Calculated properties

| formula | symmetry | case | method | remark | result | expt. |
|---|---|---|---|---|---|---|
| TaNbAs4 | P2/m | - | r2SCAN | - | a 7.819 Å; cell parameter along the b axis 3.417 Å; unit-cell parameter c 8.746 Å; crystal density 8.752 g/cm3; average nearest-neighbor distance ⟨d_NN⟩ 2.606 Å; β angle of the conventional unit cell 111.4 ° | - |
| SrRhNiGa2 | I-4m2, tetragonal | copper substitutional on rhodium, sublattice concentration 1/5 | SOGGA | doubtful: it includes the strain energy of another functional's geometry | substitution energy 1.1 eV | - |
| Bi8Se5Cl | Cm | close pair | HSE06+D3(BJ) | doubtful: it includes the strain energy of another functional's geometry | binding energy E_b of the defect pair (negative for attraction) -0.053 eV | - |
| MgZrSb | - | (001) surface slab, ~7 Å thick, indexed on the ordered crystal's axes | WC | - | density of states within about 0.2 eV of the Fermi energy 0.544 states/eV per atom | - |
| Ga4Se3S | Pmn21, orthorhombic | - | r²SCAN+D3(BJ) | - | a 3.712 Å; cell parameter along the b axis 15.96 Å; unit-cell parameter c 6.424 Å | - |
| CaYS2 | R-3m | Pb substituting for Ca, 1 in 7 | PET-OMat-S (machine-learned potential) | - | substitution energy 3.9 eV | - |
| Nb2W2S5Se3 | Cm | neutral S vacancy (site 5 of 5), 24-atom cell | r²SCAN+rVV10 | - | density of states within about 0.4 eV of the Fermi energy 0.212 states/eV per atom | - |
| IrSiTe(010) | P21/c, monoclinic | film 12.5 angstroms in thickness | PBEsol | - | ionization potential (IP) 5.0 eV | - |
| KAs2 | C2/m, monoclinic | - | PBEsol | - | conduction-band effective mass 0.16 m_0 | - |
| Cd3ZnS4 | R3m | neutral Cd vacancy (site 1 of 3), 32-atom cell, from the pure elements | MACE-MPA-0 (machine-learned potential) | - | defect formation energy 2.9 eV | - |
| SrTe | P63/mmc | (10-10) surface, 4.0 Å film | PBEsol | - | surface energy σ 0.4 J/m2 | - |
| SiO2 | Pmma, orthorhombic | neutral oxygen vacancy (site 1 of 4), 36-atom supercell, Si-rich conditions | PBEsol | - | defect formation energy 1.6 eV | - |
| CdSnO3 | Pnma | - | HSE06 | - | computed E_gap 2.6 eV | band gap = 3.0 eV (powder) |
| Cd4SnS5(001) | I4/mmm, tetragonal | film 13.6 angstroms in thickness | HSE06 | - | density of states within about 0.2 eV of the Fermi energy 0.085 states/eV per atom | - |
| Pd3Se2 | R32 | (0001) surface, 13.0 Å film | MS1 | - | density of states within about 0.2 eV of the Fermi energy 0.616 states/eV per atom | - |
| ScZrTiAl(100) | P4/nmm, tetragonal | film 8.3 angstroms in thickness | MACE-MPA-0 (machine-learned potential) | - | surface energy σ 1.4 J/m2 | - |
| Ti3MoN2 | C2/m, monoclinic | - | r²SCAN+SOC | - | average volume per atom 12 Å^3/atom | - |
| B3 BeS | - | antimony substitutional on beryllium, sublattice concentration 1/16 | r2SCAN | doubtful: the moment doesn't fit the electron count, so bands are partly filled on this k-mesh | M_tot per cell 0.775 Bohr magnetons; max. atomic spin moment m_s 0.179 Bohr magnetons | - |
| LiAuP2 | Cc, monoclinic | neutral phosphorus vacancy (4-fold site), 32-atom supercell, elemental reference states | HSE06 | doubtful: it includes the strain energy of another functional's geometry | defect formation energy 2.2 eV | - |
| CrTeBr | P-1, triclinic | - | rVV10 | - | m_h* (harmonic average over directions) 0.582 m_0; max. atomic spin moment m_s 3.116 Bohr magnetons | - |
| Rh2PdSn | I4/mmm, tetragonal | - | PET-OMAD-S (machine-learned potential) | - | Hill shear modulus 62.41 GPa; VRH Young's modulus 169.4 GPa; second-order elastic constant C11 256.7 GPa; second-order elastic constant C12 140.5 GPa; second-order elastic constant C13 186.1 GPa; second-order elastic constant C33 253.2 GPa | - |
| Ir6Al2B | Fm-3m | - | PET-OMAD-S (machine-learned potential) | - | formation energy from the elements -0.4 eV atom⁻¹ | - |
| Sc6SbAs3S2 | P-1, triclinic | neutral arsenic antisite on the scandium site (next to 3 As and 3 S), calculated in a cell of 36 atoms | r2SCAN | - | mean radial displacement of the defect's first coordination shell (positive outward) 0.090 Å; maximum change in position of a host atom 0.157 Å | - |
| Sn2Ge5Si5 | P-4m2, tetragonal | gallium substitutional on tin, sublattice concentration 1/4 | r2SCAN | - | computed largest E_g near the Fermi energy 0.290 eV; computed gap between the highest occupied and lowest unoccupied levels 0.000 eV | - |
| H2CoO2 | P-3m1 | - | PBEsol+DMFT | - | largest long-lived d-shell local moment in the paramagnetic state 2.876 Bohr magnetons; largest instantaneous d-electron local moment 2.897 Bohr magnetons | - |
| FeCo4Ni3(11-20) | R3m, rhombohedral | film 6.1 angstroms in thickness | PBEsol | - | work function φ 4.5 eV | - |
| Ru3CoAl4 | - | (100) surface slab, ~8 Å thick ({110} of the parent cubic lattice), outermost Al replaced by Cu | HSE06 | - | computed E_gap 0.0 eV | - |
| Pb4CdTe5(100) | C2/m, monoclinic | film 15.4 angstroms in thickness | HISS | - | electron affinity (EA) 3.9 eV | - |
| rhombohedral Mn5Al8 | - | vanadium substitutional on aluminum (next to 9 Al and 3 Mn), sublattice concentration 1/16 | r²SCAN+rVV10 | doubtful | substitution energy -1.2 eV | - |
| C54 TiSi2 | Fddd, orthorhombic | - | PET-OMat-S (machine-learned potential) | - | average volume per atom 14 Å^3/atom | volume = 14.14 Å³/atom (diffraction) |
| Al6Ge5 | R-3c, rhombohedral | arsenic substitutional on germanium (6-fold site), sublattice concentration 1/30 | r2SCAN | - | substitution energy 0.1 eV | - |
| WTi3C4(100) | I4/mmm, tetragonal | film 4.3 angstroms in thickness | HSE06 | doubtful: it includes the strain energy of another functional's geometry | surface energy σ 1.9 J/m2 | - |